First-principles data

According to PBE, Ag3In3SnSb (Pm, monoclinic) (-2.4% equibiaxial strain in (010)) has a density of states within about 0.2 eV of the Fermi energy of 0.382 states/eV per atom, an elastic strain energy of 1.994 meV per atom and a mean in-plane normal stress in the tension-positive convention of -0.685 GPa. According to mBJ, WO3 (Cmcm) (remark: doubtful) has a hole eff. mass (directional harmonic avg.) of 1.780 m_0. According to MACE-MPA-0 (machine-learned potential), InB2AlN4 (P3m1, trigonal) has a formation energy of -0.44 eV/atom. According to PBE+D3(BJ), Se3O4 (Pmmm) has a formation energy of -0.21 eV/atom. At the r2SCAN level, Si2CGe (Pmn21, orthorhombic) shows a density of states within about 0.2 eV of the Fermi energy of 0.083 states/eV per atom. According to GLLB-SC, mercuric fluoride (HgF2) (Fm-3m, cubic) (at p = 2.5 GPa) has a hole eff. mass (directional harmonic avg.) of 2.569 m_0. According to PBE, Mg2Zn3O5 (R3m, rhombohedral) (at p = 4 GPa) has a unit-cell parameter a of 3.239 Å, a c-axis length of 39.42 Å, a crystallographic density Dx of 4.518 g/cm^3, an average nearest-neighbor distance of 1.974 Å, a smallest first-neighbour distance of magnesium of 1.965 Å and a longest Mg–neighbour distance in the first coordination sphere of 1.971 Å. Experiment gives RuO2 (P42/mnm) a formation enthalpy of -305.1 kJ/mol, or -1.054 eV/atom (298 K, Kubaschewski thermochemical tables). According to LDA, ruthenium dioxide (RuO2) (P42/mnm, tetragonal) has a formation energy of -1.60 eV/atom. According to PBEsol, HfWO5 (Pmm2, orthorhombic) (+1% equibiaxial strain in (001)) (remark: doubtful: the gap is so narrow that the bands may be inverted) has a conduction-band effective mass of 0.82 m_0. At the PBE level, Sn3GeO8 (P2, monoclinic) (+2% uniaxial strain parallel to [010]) shows a mean atomic volume of 12.0 Å³/atom. At the MACE-MPA-0 (machine-learned potential) level, Ge2BiSb3Te8 (Cm, monoclinic) shows a wavenumber of the lowest-lying optical phonon at the Brillouin zone centre (negative if imaginary) of -58.50 cm⁻¹. According to r2SCAN+D3(BJ), CdSnO2 (P4mm, tetragonal) (at p = 2 GPa) has a unit-cell parameter a of 3.861 Å, a c-axis length of 4.259 Å, a crystallographic density Dx of 6.883 g/cm^3, an average nearest-neighbor distance of 2.175 Å, a smallest first-neighbour distance of tin of 2.155 Å and a longest Sn–neighbour distance in the first coordination sphere of 2.155 Å.